First-principles data

| Compound | Space group | Case | Functional | Remark | Result | expt. |
|---|---|---|---|---|---|---|
| Al3RuNi | Cmcm | - | HSE06 | doubtful: it includes the strain energy of another functional's geometry | energy relative to the Cmmm ordering 27.67 meV/atom | - |
| LaAuO2 | P2/c | - | MACE-MPA-0+D3(BJ) (machine-learned potential) | without LO-TO splitting | highest-frequency Γ mode without LO–TO splitting 476 cm-1 | - |
| In2Li2Te3S | C2 | - | PET-OMAD-S (machine-learned potential) | - | Hill-averaged shear modulus GH 11.99 GPa; E_VRH 31.48 GPa; Poisson's ratio (Voigt–Reuss–Hill average) 0.313; polycrystalline longitudinal sound velocity 3.082 km s⁻¹; polycrystalline shear wave velocity 1.609 km s⁻¹; Debye temperature from elastic constants 173.4 K | - |
| PtV | P4/mmm | - | r²SCAN | - | N(E) within ~0.2 eV of EF 0.623 states/eV per atom; average Fermi velocity 4.893 10⁵ m/s | - |
| AuPd3Ta4 | Pm | +1% biaxial strain in the (100) plane | PBEsol | - | N(E) within ~0.2 eV of EF 0.666 states/eV per atom | - |
| CrFePt6 | P4/mmm | - | LDA (VWN) | - | net magnetic moment μ 0.9 μ_B/atom | - |
| C4H7BrINO2 | Cc | - | ωB97X | - | calculated band gap Eg 8.7 eV | - |
| Hf2InC MAX phase | P63/mmc | -3% uniaxial strain along [1-100] | r²SCAN | - | N(E) within ~0.2 eV of EF 0.237 states/eV per atom; E(ε) − E(0) 13.95 meV/atom; stress along the uniaxial loading direction (positive for tension) -8.612 GPa | - |
| NbIr2 | Cmcm | on the lattice of CrIr2 | MS1 | - | N(E) within ~0.2 eV of EF 0.689 states/eV per atom | - |
| Cs3SeO4F | I4/mcm | - | HSE06 | - | mean atomic volume 23 Å^3/atom | - |
| SnCo4Nb8Sb3 | Cm | - | PBEsol | - | ρ 8.858 g/cm³; avg. NN distance rNN 2.530 Å; lattice parameter along the a axis 10.77 Å; unit-cell edge length b 7.367 Å; c lattice constant 7.685 Å; lattice angle β of the conventional cell 115.9 ° | - |
| NiO (nickel monoxide) | - | two-dimensional (2D) nanosheet, on the lattice of SnO | WC | doubtful | WF 4.9 eV | - |
| spinel cadmium aluminum oxide | - | at 4 GPa | PET-MAD-S 1.6+D3(BJ) (machine-learned potential) | - | mean atomic volume 10 Å^3/atom | - |
| theta-aluminium oxide | - | +3.6% uniaxial strain along [100] | M06 | - | calculated band gap Eg 7.5 eV | unstrained Al2O3 (θ, C2/m): band gap = 7.4 eV |
| C20H20S2 | P-1 | at 2 GPa | r²SCAN+D3(BJ) | doubtful | effective mass of electrons 2.05 m0 | - |
| Lu2Mn2O3Se2 | I4/mmm | on the lattice of Lu2Fe2O3Se2 | PBEsol | - | net magnetic moment μ 0.8 μ_B/atom | - |
| FePd3 | P63/mmc | - | PBEsol+SOC | - | net magnetic moment μ 1.0 μ_B/atom | FePd3 (Pm-3m): net moment = 1.1 μB/atom (reduced to 0 K, by magnetic induction measurements) |
| Zn4CdSe3Te2 | Cm | - | AM05 | doubtful | hole effective mass (harmonic mean over directions) 0.232 m0 | - |
| Pt5V | P4/mmm | - | PET-OMat-S (machine-learned potential) | - | elastic stiffness constant C44 75.34 GPa; Poisson's ratio (Voigt–Reuss–Hill average) 0.355; polycrystalline longitudinal sound velocity 4.191 km s⁻¹; polycrystalline shear wave velocity 1.984 km s⁻¹; Debye temperature from elastic constants 268.5 K | - |
| C10H10Br2N2 | P-1 | at 2 GPa | rVV10 | - | effective mass of electrons 1.99 m0 | - |
| InB6As7 | R3 | - | SOGGA | - | formation enthalpy 0.1 eV/atom | - |
| YLaRb2Te4 | P2/m | - | SevenNet-0 (machine-learned potential) | - | formation enthalpy -1.5 eV/atom | - |
| Al2Fe3Ti | P4/mmm | - | MS2 | - | formation enthalpy -0.4 eV/atom | - |
| HgCd3Te4 | Amm2 | - | LDA | doubtful: it includes the strain energy of another functional's geometry | energy relative to the I-42m ordering 0.186 meV/atom | - |